DFT results

compound; space group; case; measured; functional; volume [Å³ per atom]
mercury(II) metavanadate (HgV2O6); Pbcn; -; HgV2O6 (Pbca): volume = 11.69 Å³/atom (293 K, diffraction); r²SCAN; 11.4
ZnCu2SiTe4; Pmn21; -; -; r2SCAN+rVV10; 26.2
Bi2CdHfS6; Pbcn; no spin; -; r2SCAN+rVV10; 23.1
YScO4; P21/c; -; -; r²SCAN; 11.7
Y2Mn3Ni; R-3m; no spin; -; r²SCAN; 15.3
AlO4N; Cmcm; -; -; r2SCAN+rVV10; 9.6
KAgF4; I4/mcm; -; volume = 16.17 Å³/atom (diffraction); r²SCAN; 16.4
CoSnGe; Pmc21; -; -; r²SCAN; 17.9
Ti3ScSb4; P63/mmc; -; -; r2SCAN+rVV10; 22.7
SnWRh2; Pmmn; -; -; r²SCAN; 15.7
Ga2ZnAs2; P3m1; -; -; r2SCAN+rVV10; 21.2
W3GeSi5; P-4m2; -; -; r²SCAN; 13.7
Cr2PdRb2Te4; Pm; -; -; r2SCAN+rVV10; 28.9
Cr4BaO6; P4/mmm; -; -; r²SCAN; 11.3
Mn2GeO4; I-42d; -; -; r²SCAN; 13.0
AlTiAs2; Pnma; -; -; r2SCAN+rVV10; 19.2